Simulation summary

BaSrSn (space group F-43m) was studied in r2SCAN meta-GGA, where its V/N equals 46.5 Å³ per atom.
Within r2SCAN+U, Pb2NiO4 (lead nickel oxide) (space group #91) is found to have a V/N of 14.6 Å³ per atom.
TiWN2 (space group P63/mmc) was studied in DFT (PBEsol), where its V/N equals 9.6 Å³ per atom.
Cu2ZnS6 (space group Pnnm) was studied in r2SCAN+rVV10, where its V/N equals 16.6 Å³ per atom.
Within r2SCAN+U+rVV10, CuTeCl5 (space group P4/n) is found to have a V/N of 25.1 Å³ per atom.
Within r2SCAN meta-GGA, aluminum orthovanadate (space group #2) is found to have a V/N of 11.8 Å³ per atom.
As measured, KNbSe2 (P63/mmc) has a volume of 22.34 Å³/atom (diffraction). Within r2SCAN+rVV10, KNbSe2 (space group P63/mmc) is found to have a V/N of 22.6 Å³ per atom.
Within r2SCAN meta-GGA, TbOCl (space group P4/nmm) is found to have a V/N of 17.0 Å³ per atom.
Co7ZnB4 (cobalt zinc boride) (space group #65) was studied in r2SCAN meta-GGA, where its V/N equals 8.8 Å³ per atom.
Tl2CuAsO4 (space group #14) was studied in r2SCAN+U, where its V/N equals 18.5 Å³ per atom.
FeCoNi2 (space group Cmcm) was studied in r2SCAN meta-GGA, where its V/N equals 10.8 Å³ per atom.
Within r2SCAN meta-GGA, the Ag-Zn-Al compound Ag3Zn5Al3 (space group #156) is found to have a V/N of 15.5 Å³ per atom.